Task: estimate the HSE06 hybrid DFT result for Fr3Sb [I4/mmm].
Answer: cell volume per atom 53.1 Å^3/atom

Task: estimate the PET-MAD-S 1.6+D3(BJ) (machine-learned potential) result for LiNaCs2Ge2F12 [C2].
Answer: cell volume per atom 17.4 Å^3/atom

Task: estimate the DFT (PBEsol) result for Au4K4Se7S [Imm2].
Answer: cell volume per atom 26.7 Å^3/atom

Task: estimate the PET-MAD-S 1.6 (machine-learned potential) result for Bi2RhY [P4/nmm].
Answer: cell volume per atom 24.6 Å^3/atom

Task: estimate the SevenNet-l3i5 (machine-learned potential) result for Zr2PbBaO6 [R3].
Answer: cell volume per atom 16.7 Å^3/atom

Task: estimate the r2SCAN meta-GGA result for NiMnBa2As2N [P1] (remark: doubtful).
Answer: cell volume per atom 22.0 Å^3/atom

Q: What does HSE06 hybrid DFT give for In2Au3Ni4 [C2/m]?
A: The cell volume per atom is 14.8 Å^3/atom.

Task: estimate the MACE-MPA-0 (machine-learned potential) result for La4N2O [R-3m].
Answer: cell volume per atom 21.0 Å^3/atom

Task: estimate the DFT (PBEsol) result for SnPb4Se3Te2 [Cm].
Answer: cell volume per atom 29.9 Å^3/atom

Task: estimate the PET-OMat-S (machine-learned potential) result for CoNb2Si2 [Immm].
Answer: cell volume per atom 14.3 Å^3/atom

Q: What does PET-OMat-S (machine-learned potential) give for Cd5MgHg2Te8 [Pm]?
A: The cell volume per atom is 36.3 Å^3/atom.

Task: estimate the r2SCAN meta-GGA result for Ti6AsPO [Cm].
Answer: cell volume per atom 14.2 Å^3/atom

Q: What does DFT (PBEsol) give for AlCu2Rh2NbTi2 [Pmm2]?
A: The cell volume per atom is 14.3 Å^3/atom.

Q: What does PBEsol+D3 give for CdRb2F4 [I4/mmm]?
A: The cell volume per atom is 19.1 Å^3/atom.

Task: estimate the r2SCAN meta-GGA result for NaFrS [Cmcm].
Answer: cell volume per atom 37.1 Å^3/atom

Q: What does DFT (PBEsol) give for V3W2Al [P4/mmm]?
A: The cell volume per atom is 14.2 Å^3/atom.

Q: What does DFT (PBEsol) give for Ag2GaAlTe4 [Fmm2]?
A: The cell volume per atom is 29.8 Å^3/atom.

Task: estimate the SevenNet-l3i5 (machine-learned potential) result for Y6AsBi3Sb2 [C2].
Answer: cell volume per atom 30.1 Å^3/atom

Task: estimate the r2SCAN+rVV10 result for quadruple perovskite Al4Mn3YO12 (remark: not the ground state).
Answer: cell volume per atom 9.1 Å^3/atom

Q: What does SevenNet-0 (machine-learned potential) give for Na4RbCsAs2 [Pmm2] (remark: doubtful: it relaxed to a cell whose proportions differ from the given one's by over 8%)?
A: The cell volume per atom is 34.9 Å^3/atom.

Q: What does PET-OMat-S (machine-learned potential) give for VZn2O4 [C2/m]?
A: The cell volume per atom is 11.9 Å^3/atom.

Q: What does r2SCAN meta-GGA give for Cu4C4N4SeS3 [Cm]?
A: The cell volume per atom is 17.6 Å^3/atom.

Task: estimate the PET-OMat-S (machine-learned potential) result for CuNi4 [C2/m].
Answer: cell volume per atom 10.9 Å^3/atom

Q: What does PET-OMat-S (machine-learned potential) give for cubic ScN?
A: The cell volume per atom is 11.5 Å^3/atom.
In experiments on it, the volume is 11.39 Å³/atom (diffraction).

Task: estimate the PET-OMat-S (machine-learned potential) result for AuRhFe2 [I4/mmm].
Answer: cell volume per atom 14.1 Å^3/atom

Task: estimate the r2SCAN+rVV10 result for YAu3 [Pmmn].
Answer: cell volume per atom 19.5 Å^3/atom

Task: estimate the DFT (PBEsol) result for WPd4 [I4/m].
Answer: cell volume per atom 14.5 Å^3/atom

Q: What does r2SCAN meta-GGA give for LuY3S4Te2 [C2]?
A: The cell volume per atom is 29.8 Å^3/atom.

Q: What does r2SCAN meta-GGA give for Cu2PrGe2 [I4/mmm]?
A: The cell volume per atom is 17.7 Å^3/atom.

Q: What does rev-vdW-DF2 give for TiVSnS6 [R3]?
A: The cell volume per atom is 20.0 Å^3/atom.

Q: What does HSE06 hybrid DFT give for Cs2AcBiTe4 [P2/m]?
A: The cell volume per atom is 43.9 Å^3/atom.

Task: estimate the DFT (PBEsol) result for Pd13Si2 [P-1].
Answer: cell volume per atom 14.3 Å^3/atom